First-principles data

At the r2SCAN+U level, orthorhombic LiNi₂MnO₄ (Cmmm) shows a maximum magnetic moment on an individual atom of 3.36 Bohr magnetons, a saturation magnetization of 0.00 T and a FM stabilisation energy against the most favourable competing order of -92 meV per magnetic atom.

According to r2SCAN+rVV10, trigonal La₂H₃ (P3̄m1) has a maximum magnetic moment on an individual atom of 0.09 Bohr magnetons, a saturation magnetization of 0.12 T and an absolute DOS spin polarization at EF of 10 %.

According to DFT (r2SCAN), A15 Zr₃Sn has a maximum magnetic moment on an individual atom of 0.17 Bohr magnetons, a saturation magnetization of 0.13 T, an absolute DOS spin polarization at EF of 17 % and a FM stabilisation energy against the most favourable competing order of 7 meV per magnetic atom.

According to DFT (r2SCAN), rhombohedral La₂N (R3̄m) has a maximum magnetic moment on an individual atom of 0.09 Bohr magnetons, a saturation magnetization of 0.11 T and an absolute DOS spin polarization at EF of 28 %.

At the DFT (r2SCAN) level, tetragonal Ta₂NiH₂ (I4cm) shows a maximum magnetic moment on an individual atom of 0.36 Bohr magnetons, a saturation magnetization of 0.11 T, an absolute DOS spin polarization at EF of 17 % and a FM stabilisation energy against the most favourable competing order of 5 meV per magnetic atom.

At the r2SCAN+rVV10 level, NiAs-type CrSe (P63/mmc) shows a maximum magnetic moment on an individual atom of 3.69 Bohr magnetons, a saturation magnetization of 1.23 T and an absolute DOS spin polarization at EF of 100 %. As measured, it has an ordered moment of 2.9 μB (powder, for Cr, in the basal plane, neutron diffraction).

At the DFT (r2SCAN) level, LiFeSi (P21/m) shows a maximum magnetic moment on an individual atom of 2.26 Bohr magnetons, a saturation magnetization of 0.00 T, an absolute DOS spin polarization at EF of 0.0 % and a FM stabilisation energy against the most favourable competing order of -39.4 meV per magnetic atom.

At the r2SCAN+U level, monoclinic double perovskite Sr₂CrSbO₆ (C2/m) shows a maximum magnetic moment on an individual atom of 2.43 Bohr magnetons, a saturation magnetization of 0.00 T and a FM stabilisation energy against the most favourable competing order of -1 meV per magnetic atom. Experiment gives Sr2CrSbO6 (P-1) an ordered moment of 2.368 μB (for Cr, 2 K, neutron powder diffraction).

At the r2SCAN+rVV10 level, hexagonal Ba₃RuN₃ (P6₃/m) shows a maximum magnetic moment on an individual atom of 0.64 Bohr magnetons, a saturation magnetization of 0.00 T, an absolute DOS spin polarization at EF of 0.0 % and a FM stabilisation energy against the most favourable competing order of -53 meV per magnetic atom.

According to DFT (r2SCAN), tetragonal CeFePN (P4/nmm) has a maximum magnetic moment on an individual atom of 2.50 Bohr magnetons, a saturation magnetization of 0.00 T, an absolute DOS spin polarization at EF of 0.0 % and a FM stabilisation energy against the most favourable competing order of -335 meV per magnetic atom.

At the DFT (PBE) level, cubic NbMnRh₆ (Fm3̄m) shows a maximum magnetic moment on an individual atom of 3.07 Bohr magnetons, a saturation magnetization of 0.26 T, an absolute DOS spin polarization at EF of 44 % and a FM stabilisation energy against the most favourable competing order of 34 meV per magnetic atom.

At the DFT (r2SCAN) level, monoclinic Y₂Co₃Si₅ (C2/c) (remark: the magnetic order is undecided) shows a maximum magnetic moment on an individual atom of 0.64 Bohr magnetons, a saturation magnetization of 0.00 T, an absolute DOS spin polarization at EF of 0.0 % and a FM stabilisation energy against the most favourable competing order of -3 meV per magnetic atom.